hybrid DFT (HSE06) run on K2TlFe3O6 (potassium thallium iron oxide) (C2/m, no. 12) finished: theoretical minimum vertical gap between the valence and conduction bands = 2.62 eV
DFT (PBEsol) run on Ba2EuO3 (barium europium oxide) (Cmcm, no. 63) finished: f-electron excitation energy to the unoccupied bands in the Hubbard-I approximation = 1.1 eV
DFT (r2SCAN) run on Cu3Nb2O8 (copper niobium oxide) (P-1, no. 2) finished: V/N = 11.5 Å^3/atom
r²SCAN linear response, Monte Carlo run on Sr2Co2O5 (strontium cobalt oxide) (Pmmm, no. 47) finished: AFM transition temperature T_N from linear-response Jij = 668 K [experiment: SrCoO2.5 (Ima2): Néel temperature = 537 K (by differential scanning calorimetry, on a polycrystal)]
DFT (r2SCAN) run on LaTiSbO6 (P312, no. 149) finished: V/N = 13.6 Å^3/atom
r²SCAN+U run on RbBa2Cr2F11 (I4/mmm) finished: enthalpy of formation = -3.55 eV/atom
DFT (PBE) run on V4Zn5 (I4/mmm) finished: V/N = 14.0 Å^3/atom [experiment: volume = 14.22 Å³/atom (diffraction)]
DFT (r2SCAN) run on PbCd2O4 (lead cadmium oxide) (Pbam, no. 55) finished: net magnetic moment μ = 0.00 μB per atom
r²SCAN+rVV10 run on lithium hexafluoroplumbate(IV) (Li2PbF6) (P-31m, no. 162) finished: V/N = 11.0 Å^3/atom
r²SCAN+rVV10 run on niobium dioxide fluoride (NbO2F) (Pmma, no. 51) finished: net magnetic moment μ = 0.00 μB per atom
r²SCAN+rVV10 run on Ta4NiSe (tantalum nickel selenide) (P4/nmm, no. 129), spin-unpolarized finished: mass density = 13.88 g/cc, energy of cohesion = 7.02 eV/atom, total DOS at the Fermi energy = 0.89 per eV per atom
DFT (LDA) run on AlBN2 (P21/c, no. 14), compare: mixture finished: LDA equilibrium volume = 9.42 Å^3/atom, E_form calculated within the LDA = -1.445 eV/atom
DFT (r2SCAN) run on HfNiP (P-6m2) finished: mass density = 10.36 g/cc, energy of cohesion = 5.96 eV/atom, total DOS at the Fermi energy = 0.542 per eV per atom
DFT (PBE) run on GdAl2Si2 (gadolinium aluminum silicide) (P-3m1, no. 164) finished: bulk modulus B = 74 GPa
DFT (r2SCAN) run on Th2NbVN6 (thorium niobium vanadium nitride) (R3, no. 146) finished: V/N = 12.6 Å^3/atom
DFT (r2SCAN) run on RbAg5Se3 (rubidium silver selenide) (P4/nbm, no. 125) finished: V/N = 22.9 Å^3/atom [experiment: volume = 22.83 Å³/atom (diffraction)]